DFT results

Q: What does HSE06+D3 give for monoclinic Cu$_{2}$Al$_{2}$Te$_{3}$Se (C2, monoclinic)?
A: The average volume per atom is 25 Å^3/atom.

Q: What does DFT (r2SCAN) give for a (110)-oriented orthorhombic HgIn$_{2}$Te$_{2}$ surface (Ibam, orthorhombic)?
A: The surface energy per unit area is 0.1 J/m².

Task: estimate the DFT (r2SCAN) result for orthorhombic Rb$_{2}$Al$_{2}$O(OH)$_{6}$ (Aea2, orthorhombic).
Answer: K$_{0}$ 31 GPa

Task: estimate the DFT (r2SCAN) result for MnCuGa (P63/mmc).
Answer: rigidity modulus 67 GPa and Young's modulus E 169 GPa

Q: What does r2SCAN+rVV10 give for triclinic Ca$_{2}$TiSnSi$_{2}$O$_{10}$ (P$\bar{1}$, triclinic)?
A: The average volume per atom is 12 Å^3/atom.

Task: estimate the DFT (r2SCAN) result for a (0001)-oriented rhombohedral GeMoO$_{2}$ surface (R$\bar{3}$m, rhombohedral).
Answer: surface energy per unit area 0.8 J/m²

Task: estimate the DFT (r2SCAN) result for hexagonal Zr$_{2}$Mo$_{3}$Co (P6$_{3}$/mmc, hexagonal).
Answer: theoretical band gap E$_{g}$ 0.0 eV

Task: estimate the r2SCAN+U result for MgNi4O8 (R-3m).
Answer: density 4.81 g/cm3 and energy above the convex hull of competing phases 57 meV atom⁻¹

Q: What does r2SCAN+rVV10 give for a (101)-oriented triclinic Hf$_{15}$SiO$_{32}$ surface (P1, triclinic)?
A: The surface energy per unit area is 1.5 J/m².

Task: estimate the DFT (r2SCAN) result for quadruple perovskite CaCu$_{3}$Ti$_{4}$O$_{12}$.
Answer: theoretical minimum direct energy gap 1.29 eV
Experimentally, CaCu3Ti4O12 (Im-3) has a smallest direct gap of 2.2 eV (powder, optical absorption at room temperature).

Q: What does DFT (r2SCAN) give for Fe3Al8 (C2/c)?
A: The E$_{form}$ is -0.2 eV atom⁻¹.

Q: What does DFT (r2SCAN) give for L12 FePd$_{3}$ (Pm$\bar{3}$m, cubic)?
A: The theoretical band gap E$_{g}$ is 0.0 eV.
When it is measured, the band gap is 0 eV (a metal, no gap).

Q: What does DFT (r2SCAN) give for Nb2Mn3Co (P63/mmc)?
A: The K$_{0}$ is 147 GPa.

Task: estimate the r2SCAN+rVV10 result for a (001)-oriented PbCl2-type BaBrCl surface (Pnma, orthorhombic).
Answer: surface energy per unit area 0.3 J/m²

Task: estimate the DFT (r2SCAN) result for Y2NiZn16 (R3m).
Answer: E$_{form}$ -0.3 eV atom⁻¹

Q: What does hybrid DFT (HSE06) give for triclinic Sr$_{2}$WO$_{5}$ (P1, triclinic)?
A: The theoretical band gap E$_{g}$ is 3.8 eV.
Experiment gives Sr2WO5 (Pna21) a band gap of 4.0 eV (powder, UV-vis diffuse reflectance).

Task: estimate the AFQMC on the volume (with the RPA's size correction) result for monoclinic Ca$_{2}$Ti$_{3}$O$_{8}$ (C2/m, monoclinic).
Answer: bulk modulus from auxiliary-field quantum Monte Carlo 131.6 GPa, V$_{0}$ (AFQMC) 12.28 Å^3/atom and auxiliary-field quantum Monte Carlo correction to the volume -0.1 %

Task: estimate the hybrid DFT (HSE06) result for LaAsTe (Pnma).
Answer: theoretical band gap E$_{g}$ 0.5 eV

Q: What does DFT (r2SCAN) give for monoclinic Y$_{2}$ZrN$_{3}$ (C2/m, monoclinic)?
A: The density is 6.33 g/cm3, the energy above the convex hull of competing phases is 3 meV atom⁻¹, the cohesive energy (E$_{coh}$) is 6.69 eV atom⁻¹ and the Fermi-level density of states is 0.18 per eV per atom.

Task: estimate the DFT (r2SCAN) result for perovskite CdVO$_{3}$.
Answer: K$_{0}$ 209 GPa

Q: What does DFT (r2SCAN) give for a (001)-oriented tetragonal Fe$_{4}$Ni$_{5}$ surface (I4/mmm, tetragonal)?
A: The work function Φ is 4.4 eV.

Task: estimate the DFT (r2SCAN) result for orthorhombic Th$_{2}$Rh$_{3}$Sn$_{5}$ (Cmc2$_{1}$, orthorhombic).
Answer: density 10.32 g/cm3, energy above the convex hull of competing phases -20 meV atom⁻¹, cohesive energy (E$_{coh}$) 5.18 eV atom⁻¹ and Fermi-level density of states 0.30 per eV per atom

Q: What does DFT (r2SCAN) give for a (21$\bar{3}$1)-oriented hexagonal LaNi$_{4}$Ga surface (P$\bar{6}$m2, hexagonal) (NSP calculation)?
A: The surface energy per unit area is 1.6 J/m².

Q: What does DFT (r2SCAN) give for orthorhombic Pd$_{3}$Se (Cmcm, orthorhombic)?
A: The K$_{0}$ is 112 GPa.